Simulation summary

Calculations on MoCu3 [Pm-3m] (on the lattice of MoZn3) with HSE06 hybrid DFT yield a magnetic moment per atom of 0.75 Bohr magnetons per atom.
With LAK, we obtain for MnCu [P4/mmm] a magnetic moment per atom of 0.00 Bohr magnetons per atom.
With DFT (PBEsol), we obtain for Mg2VO3 [C2/m] a magnetic moment per atom of 0.00 Bohr magnetons per atom.
With AM05, we obtain for TiCrNiAl [F-43m] (under uniaxial strain of +2.4% in the [001] direction, other dimensions fixed) a magnetic moment per atom of 0.28 Bohr magnetons per atom.
Experiment gives MnPt3 (Pm-3m) a saturation moment per atom of 1.01 μB. With DFT-LDA, we obtain for Cu3Au-type MnPt3 a magnetic moment per atom of 1.02 Bohr magnetons per atom.
Calculations on VH4O2Cl2 [C2/m] with DFT-LDA (remark: not the ground state) yield a magnetic moment per atom of 0.33 Bohr magnetons per atom.
With DFT (PBEsol), we obtain for Nb3Co4Cu [I4/mmm] (fixed Nb3Ru4Cu cell) a magnetic moment per atom of 0.52 Bohr magnetons per atom.
Calculations on CuC2N2S2 [P-1] with Hartree-Fock yield a magnetic moment per atom of 0.00 Bohr magnetons per atom.